compound & space group & system & functional & remark & calculated minimum direct energy gap [eV] & lab value \\
\hline
rhombohedral Ag3TeO3F3 & No. 146 & - & r²SCAN+rVV10 & - & 0.425 & - \\
alpha-cristobalite SiO2 & No. 92 & applied [001]–[100] shear of +4.5% & WC & doubtful: the cell may not be fully relaxed & 5.717 & unstrained SiO2 (P42/mnm): optical gap 8.75 eV (single crystal, 290 K, optical absorption threshold) \\
monoclinic C6H2I4 & No. 14 & - & DD-RSH-CAM & - & 4.281 & - \\
C10H10Fe & P21/c & at 2 GPa & HSE06+D3 & - & 4.876 & - \\
monoclinic Pb7S5Se2 & No. 12 & +3% biaxial strain in (001), no Poisson relaxation & GGA-PBEsol & - & 0.366 & - \\
Cu4InGaAl2S8 & Amm2 & -2% uniaxial strain along [100] & PBEsol+D3 & - & 0.902 & - \\
hexagonal PbTe & No. 194 & - & PBE0 & - & 2.201 & PbTe (rocksalt, Fm-3m): smallest direct gap 0.32 eV (300 K, direct) \\
cubic CsSbN2 & No. 227 & at 1 gigapascals & GW (G0W0 from HSE06) & - & 2.145 & - \\